First-principles data

FeSi2 (Cmce) by r2SCAN+rVV10 → cell length a 9.795 Å, b 7.694 Å, cell length c 7.743 Å [measured: a = 9.863, b = 7.791, c = 7.833 Å (diffraction, on the paper's own axes)]